DFT results

r²SCAN predicts that LiAl(SO4)2 (space group C2/m) (remark: without LO-TO splitting) has a highest Γ-point phonon frequency of 1327 1/cm.

r²SCAN+rVV10 predicts that LuIn7P8S32 (space group #82) (remark: without LO-TO splitting) has a highest Γ-point phonon frequency of 586 1/cm.

r²SCAN gives KNO3 (space group #59) (remark: without LO-TO splitting) a highest Γ-point phonon frequency of 1435 1/cm.

r²SCAN predicts that CsTaB2O6 (space group P-62m) (remark: without LO-TO splitting) has a highest Γ-point phonon frequency of 1584 1/cm.

r²SCAN+rVV10 predicts that KTl2BiCl6 (space group #148) (remark: without LO-TO splitting) has a highest Γ-point phonon frequency of 263 1/cm.

r²SCAN+rVV10 predicts that Cs2SiP2 (space group #72) (remark: without LO-TO splitting) has a highest Γ-point phonon frequency of 476 1/cm.

r²SCAN predicts that NaNdTi2O6 (space group Cmcm) (remark: without LO-TO splitting) has a highest Γ-point phonon frequency of 829 1/cm.

r²SCAN gives srilankite ZrTi2O6 (remark: without LO-TO splitting) a highest Γ-point phonon frequency of 877 1/cm.

r²SCAN predicts that Na3ScGe2O7 (space group #62) (remark: without LO-TO splitting) has a highest Γ-point phonon frequency of 872 1/cm.

r²SCAN gives V2O5 (space group P-4m2) (remark: without LO-TO splitting) a highest Γ-point phonon frequency of 1010 1/cm. In experiments on V2O5 (Pmmn), the highest zone-centre phonon is 992 cm⁻¹ (Raman spectroscopy).

r²SCAN+rVV10 predicts that InOCl (space group #59) (remark: without LO-TO splitting) has a highest Γ-point phonon frequency of 641 1/cm.

r²SCAN+rVV10 predicts that AgSbS2 (space group #166) (remark: without LO-TO splitting) has a highest Γ-point phonon frequency of 255 1/cm.